Computed values

Q: What does r2SCAN give for NbZr3C4 (R-3m)?
A: The density is 6.85 g/cm³, the energy above competing phases is 7 meV/atom, the cohesive energy is 7.66 eV/atom and the states at Fermi level is 0.25 per eV per atom.

Q: What does a calculation of the electrons' pair interaction (RPA screening on LDA's bands, with Morel-Anderson retardation) give for hexagonal vanadium disilicide?
A: The Coulomb repulsion μ* for phonons of 25 meV is 0.17.

Q: What does r2SCAN give for InCdSbTe (R3m)?
A: The calculated band gap is 0.5 eV.

Task: estimate the r2SCAN result for NiTbGe2 (Immm).
Answer: formation energy -0.7 eV/atom

Task: estimate the r²SCAN+rVV10 result for a (0001) slab of Sb8S3 (R-3m).
Answer: surface energy 0.2 J/m2

Q: What does r2SCAN give for Zn7AuO16 (P-1)?
A: The magnetic moment is 0.0 μB/atom.

Task: estimate the the study of doping limits (r²SCAN, against HSE06's band edges) result for LiGe3SbTe5 (R3m).
Answer: n-type doping limit below the conduction-band bottom 1.036 eV and p-type doping limit above the valence-band top 0.26 eV

Q: What does PBEsol give for Co20Ti3B6 (Fm-3m)?
A: The formation energy is -0.4 eV/atom.

Task: estimate the HSE06 result for lanthanum vanadate (I4_1/a).
Answer: calculated band gap 4.7 eV
When LaVO4 (monoclinic monazite, P21/c) is measured, the band gap is 3.5 eV (powder).

Task: estimate the r2SCAN result for Ba4NaSb3O12 (Im-3m).
Answer: density 6.56 g/cm³, energy above competing phases -49 meV/atom and cohesive energy 4.92 eV/atom
In the lab, Ba4NaSb3O12 (Im-3m) shows a density of 6.65 g/cm³ (cubic).

Q: What does the study of doping limits (r²SCAN, against HSE06's band edges) give for potassium carbide (I4_1/acd)?
A: The n-type doping limit below the conduction-band bottom is 0.13 eV.

Q: What does r2SCAN give for a (21-30) slab of FeGd6Sb2 (P-62m)?
A: The surface energy is 1.0 J/m2.